Calculated properties

| crystal | space group | case | measured | functional | result |
|---|---|---|---|---|---|
| calcium superoxide | #65 | - | - | DFT (r2SCAN) | net magnetic moment 0.00 μB per atom |
| ThPdSn | P63mc | - | - | DFT (r2SCAN) | formation energy -0.91 eV per atom |
| Ag6Mo2O7ClF3 | P3m1 | - | volume = 14.97 Å³/atom (diffraction) | DFT (r2SCAN) | volume 14.9 Å³ per atom |
| sodium hexafluorophosphate | #163 | - | NaPF6 (Fm-3m): volume = 13.79 Å³/atom (diffraction) | DFT (r2SCAN) | volume 12.5 Å³ per atom |
| CuNbBr5Cl | P1 | - | - | r2SCAN+D4 | calculated band gap 1.46 eV |
| EuSO4 | Cmcm | - | - | DFT (r2SCAN) | formation energy -2.35 eV per atom |
| Tl2SeO4 | C2 | - | - | r2SCAN+rVV10 | net magnetic moment 0.00 μB per atom |
| Ta5Si3C Nowotny phase | - | - | - | DFT (r2SCAN) | formation energy -0.64 eV per atom |
| Pb2Mg2Ba | #129 | - | - | DFT-PBE | bulk modulus 32 GPa |
| cesium hexafluoroosmate(V) | #148 | - | - | DFT (r2SCAN) | bulk modulus 14 GPa |
| GaSr2Si3 | #191 | - | - | DFT (r2SCAN) | volume 23.2 Å³ per atom |
| AlInO3 | #62 | - | - | DFT-PBE | bulk modulus 192 GPa |
| FeMnBaAs2 | #119 | - | - | DFT (r2SCAN) | density 5.90 g/cm³; energy above competing phases 52 meV/atom; cohesive energy 3.92 eV/atom; states at Fermi level 0.43 per eV per atom |
| La2NiRuO6 | P21/c | - | - | DFT (r2SCAN) | spin polarisation of a current along its best direction 0.0 %; largest altermagnetic splitting 0.00 eV; mean altermagnetic splitting 0.000 eV; lead of the best altermagnetic order over the best other -7.8 meV per magnetic atom |
| TcPb2LiO5 | #107 | - | - | vdW-DF-cx | calculated band gap 0.67 eV |
| Ir2Sr3O9 | #166 | - | - | DFT (r2SCAN) | volume 12.6 Å³ per atom |
| TiBaLi2S4 | #121 | - | - | DFT-PBE | density 2.92 g/cm³; energy above competing phases 7 meV/atom; cohesive energy 4.39 eV/atom |
| ZrH2Si2O5 | #5 | - | - | r2SCAN+rVV10 | exfoliation energy 12.2 meV/Å² |
| GaAlP2 | R3m | - | - | r2SCANh | net magnetic moment 0.00 μB per atom |
| AuLuSe2 | #14 | - | - | r2SCAN+rVV10 | density 9.02 g/cm³; energy above competing phases 89 meV/atom; cohesive energy 4.69 eV/atom |
| Mn2BaP2 | #139 | element: Mn | - | PBEsol+U+V | mean U by linear response 5.65 eV; mean V to the ligands by linear response 0.36 eV; d share of the valence-band top by PBEsol+U+V 27 % |
| NbI2Br2 | #71 | - | - | r2SCAN+rVV10 | formation energy -0.83 eV per atom |
| V3La5N10 | #99 | - | - | DFT (r2SCAN) | density 6.54 g/cm³; energy above competing phases 49 meV/atom; cohesive energy 5.97 eV/atom; states at Fermi level 0.12 per eV per atom |
| Cu2BaSe2 | #139 | - | volume = 21.52 Å³/atom (diffraction) | DFT-PBE | volume 21.8 Å³ per atom |
| L12 PtCo3 | - | - | - | DFT (r2SCAN) | volume 12.2 Å³ per atom |
| WCrCl6 | #8 | - | - | DFT (r2SCAN) | formation energy -1.24 eV per atom |
| Fr2Sr2BiAs | P21/m | - | - | hybrid DFT (HSE06) | calculated band gap 1.40 eV |
| ReRb2I2Cl4 | #87 | - | - | DFT (r2SCAN) | magnetisation μ0M in r2SCAN 0.00 T |
| AlMnLiAs2 | #115 | - | - | r2SCAN linear response | magnon bandwidth by linear response 100 meV; Curie-Weiss temperature by linear response -629 K; magnon speed by linear response 40.7 km/s |
| VTi2Cl6 | #12 | - | - | r2SCAN+U+rVV10 | largest atomic moment 2.48 μB; magnetisation 0.00 T; lead of parallel spins over the best other order -33 meV per magnetic atom |
| Cr2Mn2LiO8 | #44 | - | - | DFT (r2SCAN) | largest atomic moment 2.53 μB; magnetisation 0.00 T; lead of parallel spins over the best other order -6 meV per magnetic atom |
| Na5VO4(SO4) | P-42m | - | - | DFT (r2SCAN) | net magnetic moment 0.00 μB per atom |